RuFe₃C₄ in R3 / DFT (LDA) (remark: doubtful: the gap is so narrow that the bands may be inverted) / direction-averaged hole mass m_h (harmonic mean) 1.496 mₑ
Ti₂SSe₂Te, free-standing 2D crystal / DFT-PBE / mean nearest-neighbour distance 2.528 angstrom / z_max − z_min of the atomic positions 3.442 angstrom / unit-cell parameter a 3.507 angstrom / b 6.193 angstrom / mean distance between the titanium site and the 6 closest atoms 2.586 angstrom
Mn₃SnN in R-3m / RPBE / magnetization M 0.0 μB/atom [measured: Mn3SnN (perovskite, Pm-3m): saturation moment per atom 0.396 μB (ferromagnetic, per Mn atom)]
CdAs in Pbca, biaxially strained by +0.8% in the (001) plane / DFT-PBEsol / unit-cell parameter a 6.008 angstrom / b 7.882 angstrom / lattice constant c 7.963 angstrom / density 6.600 g/cm³ / mean nearest-neighbour distance 2.550 angstrom / min. Cd–1NN distance 2.639 angstrom [measured: CdAs (Pbca): a = 5.993, b = 7.819, c = 8.011 Å (powder, X-ray diffraction, on the paper's own axes); unstrained CdAs (orthorhombic, Pbca): density 6.63 g/cm³]
Mg₂CdHg₃O₆ in R3, biaxially strained by -1% in the (0001) plane / CHGNet 0.3.0 (machine-learned potential) / mean atomic volume 16 Å3/atom
ordered W₀.₅Mo₀.₅Se₂ in P-6m2, biaxially strained by +1% in the (0001) plane / DFT (LDA) / direction-averaged hole mass m_h (harmonic mean) 0.826 mₑ / strain energy per atom 2.615 meV/atom / average in-plane stress (σ_xx + σ_yy)/2 (tensile > 0) 2.275 GPa
ordered Al₀.₅In₀.₅N in R-3m / DFT-PBE / density 6.579 g/cm³ / mean nearest-neighbour distance 2.174 angstrom / unit-cell parameter a 3.103 angstrom / lattice constant c 30.85 angstrom / mean distance between the aluminum site and the 6 closest atoms 2.120 angstrom
TaS₂ in P6₃mc / PBE+D3(BJ) / density 7.282 g/cm³ / mean nearest-neighbour distance 2.466 angstrom / unit-cell parameter a 3.302 angstrom / lattice constant c 23.68 angstrom / mean distance between the sulfur site and the 3 closest atoms 2.467 angstrom [measured: TaS2 (trigonal): density 7.16 g/cm³ (powder, x-ray diffraction)]
MgZnO2 in P3m1, P3m1 order with 25% unlike pairs / DFT (LDA) / formation energy from the elements -2.2 eV atom⁻¹
HfZr3S8 in I-42m / DFT (LDA) / calculated minimum direct band gap 0.968 eV
SbGaSeTe₂ in R3m / PBE+D3(BJ) / unit-cell parameter a 4.052 angstrom / lattice constant c 28.50 angstrom / density 6.460 g/cm³ / mean nearest-neighbour distance 2.845 angstrom
CuGaW₂O₈ in C2/c / DFT-PBEsol / mean distance between the gallium site and the 6 closest atoms 1.986 angstrom
MgCdZn₂O₄ in P3m1, uniaxially strained by +2% along [11-20] / HSE06@PBE / calculated minimum direct band gap 1.910 eV
ordered MoS₁.₅Se₀.₅, free-standing 2D crystal / HSE06@PBE (remark: doubtful) / electron affinity (EA) 3.4 eV
ordered Al₀.₇₅In₀.₂₅P in P-43m, in the Al₃InAs₄ lattice / hybrid DFT (HSE06) / calculated energy gap 2.2 eV
ordered GeS₁.₅Se₀.₅ in P3m1 / PBE+D3(BJ) (remark: without LO-TO splitting) / highest-frequency Γ mode without LO–TO splitting 388 cm-1
IrPt2Ni2Si4 in P3m1 / RPBE / formation energy from the elements -0.3 eV atom⁻¹
CrSn₂ in Fddd / DFT (r2SCAN) (remark: not the ground state) / magnetization M 1.0 μB/atom
SnC in P6₃mc, uniaxially strained by -3% along [1-100] / HSE03 / calculated energy gap 1.5 eV
ScAl3O6 in Cm, +3.6% biaxial strain in the (100) plane, other dimensions held / DFT (r2SCAN) / mean nearest-neighbour distance 1.845 angstrom / min. Al–1NN distance 1.784 angstrom / distance from aluminum to the furthest atom in its first coordination sphere 2.145 angstrom
Cd₃B₂Ge₃C₂ in P-6m2, at 3 gigapascals / DFT (LDA) / mean density of states in a window of roughly ±0.2 eV centred on E_F 0.319 states/eV per atom
Fe2PBr in R-3m, at 9 GPa / DFT-PBEsol / unit-cell parameter a 3.353 angstrom / lattice constant c 16.64 angstrom / density 6.842 g/cm³ / mean nearest-neighbour distance 2.277 angstrom / min. Br–1NN distance 2.683 angstrom / distance from bromine to the furthest atom in its first coordination sphere 2.683 angstrom
NbAs in I4₁md, +3% (100) biaxial strain, out-of-plane dimension fixed / HSE03 / calculated energy gap 0.0 eV [measured: unstrained NbAs (I41md): band gap 0 eV (a metal, no gap)]
Cu₃In₂AlO₆ in C2/m, uniaxially strained by -1% along [100] / optB88-vdW / strain energy per atom 0.879 meV/atom / longitudinal stress in uniaxial tension (+) or compression (−) -2.129 GPa